Task: estimate the PBEsol result for ordered Hg₀.₂₅Mg₀.₇₅S₀.₅Se₀.₅ (space group Pmm2) (remark: without LO-TO splitting).
Answer: top zone-centre optical mode 355 cm-1

Q: What does HSE06 give for Ag₅In (space group C2/m) (remark: without LO-TO splitting)?
A: The top zone-centre optical mode is 154 cm-1.

Q: What does SevenNet-l3i5 (machine-learned potential) give for NbCoNiAl (space group F-43m) (at 6 GPa) (remark: without LO-TO splitting)?
A: The top zone-centre optical mode is 248 cm-1.

Task: estimate the HSE06 result for ordered Ga₀.₇₅Al₀.₂₅N (space group R3m) (-0.8% uniaxial deformation along [112̄0]) (remark: without LO-TO splitting).
Answer: top zone-centre optical mode 798 cm-1

Task: estimate the r2SCAN result for Cd2Be2S3Se (space group R3m) (remark: without LO-TO splitting).
Answer: top zone-centre optical mode 614 cm-1

Q: What does HSE06 give for Rb₂LiIrI₆ (space group P3̄m1) (pressurized to 1 GPa) (remark: without LO-TO splitting)?
A: The top zone-centre optical mode is 254 cm-1.

Measurements on unstrained MgTiO3 (R-3) find a highest zone-centre phonon of 714 cm⁻¹ (powder, 293 K, Raman spectroscopy).
Q: What does r2SCAN give for geikielite (MgTiO₃) (-3% uniaxial deformation along [0001]) (remark: without LO-TO splitting)?
A: The top zone-centre optical mode is 721 cm-1.

Q: What does HSE06 give for SrRhGa (space group P4/nmm) (biaxial ε_∥ = -1.5%, (001) plane) (remark: without LO-TO splitting)?
A: The top zone-centre optical mode is 243 cm-1.

Q: What does PBEsol give for Rb2ZrF6 (space group Fm-3m) (remark: without LO-TO splitting)?
A: The top zone-centre optical mode is 577 cm-1.

When HfS2 (P-3m1) is measured, the highest zone-centre phonon is 338 cm⁻¹ (Raman at room temperature).
Q: What does r2SCAN+rVV10 give for HfS₂ (space group R3̄m) (remark: without LO-TO splitting)?
A: The top zone-centre optical mode is 334 cm-1.

Q: What does SevenNet-0+D3(BJ) (machine-learned potential) give for ordered In₀.₂Ga₀.₈P₀.₆As₀.₄ (space group R3m) (+1.5% uniaxial deformation along [112̄0]) (remark: without LO-TO splitting)?
A: The top zone-centre optical mode is 356 cm-1.

Q: What does PBEsol give for CsLiTe (space group Pnma) (remark: without LO-TO splitting)?
A: The top zone-centre optical mode is 373 cm-1.

Q: What does PET-MAD-S 1.6 (machine-learned potential) give for ordered Mg₀.₃₇₅Hg₀.₁₂₅Zn₀.₅Se (space group P3m1) (remark: without LO-TO splitting)?
A: The top zone-centre optical mode is 328 cm-1.

Task: estimate the LDA result for Ga₄NP₂Sb (space group P4̄m2) (remark: without LO-TO splitting).
Answer: top zone-centre optical mode 444 cm-1

Task: estimate the PBEsol result for ordered Mg₀.₂₅Hg₀.₂₅Zn₀.₅Te (space group P3m1) (remark: without LO-TO splitting).
Answer: top zone-centre optical mode 273 cm-1

Q: What does MACE-MPA-0 (machine-learned potential) give for AgAlSiS4 (space group I-4) (remark: without LO-TO splitting)?
A: The top zone-centre optical mode is 488 cm-1.

Task: estimate the PET-OMAD-S (machine-learned potential) result for LiSnAs (space group R3̄m) (biaxial ε_∥ = -1%, (101̄0) plane) (remark: without LO-TO splitting).
Answer: top zone-centre optical mode 339 cm-1

Q: What does PBEsol give for Hf₂Nb₅ (space group R3̄m) (remark: without LO-TO splitting)?
A: The top zone-centre optical mode is 184 cm-1.

Q: What does PET-MAD-S 1.6 (machine-learned potential) give for InAl₅P₃N₃ (space group P3m1) (remark: without LO-TO splitting)?
A: The top zone-centre optical mode is 737 cm-1.

Task: estimate the rVV10 result for InGaO₃ (space group Cmc2₁) (-1.5% uniaxial deformation along [100]) (remark: without LO-TO splitting).
Answer: top zone-centre optical mode 675 cm-1

Q: What does PBEsol give for BaLaZn₂Ge₂ (space group P3̄m1) (remark: without LO-TO splitting)?
A: The top zone-centre optical mode is 226 cm-1.

Q: What does PET-OMat-S (machine-learned potential) give for Si₁₃C (space group I4̄m2) (at the lattice parameters of Ge₁₃C) (remark: without LO-TO splitting)?
A: The top zone-centre optical mode is 492 cm-1.

Task: estimate the r2SCAN result for SrYAgTe3 (space group Cmcm) (on the lattice of BaYAgTe3) (remark: without LO-TO splitting).
Answer: top zone-centre optical mode 159 cm-1

Q: What does PBEsol give for ordered Sc₃Al₀.₅Ga₀.₅Si₂ (space group C2/m) (remark: without LO-TO splitting)?
A: The top zone-centre optical mode is 394 cm-1.